Simulation summary

r2SCAN predicts that the (31-2) Zr4N5 surface in C2/m has a WF of 2.51 eV.
r2SCAN+U with independent particles and r2SCAN+U's gap predicts that NiGa2O4 in Imma has a difference in optical absorption threshold between polarizations of 0.21 eV, an independent-particle electronic dielectric constant of 4.05, an abs. coeff. (589 nm) of 0.00 per μm and a theoretical maximum solar cell efficiency for a film 50 nm thick of 0.4 %.
r2SCANh predicts that ilmenite-type MgGeO3 in R-3 has a low-frequency dielectric constant of 10.0. In experiments on MgGeO3 (Pbca), the static permittivity is 6.8 (polycrystal, microwave dielectric measurement).
r2SCAN+rVV10 gives chalcopyrite CuBS2 a formation energy from the elements of -0.47 eV atom⁻¹.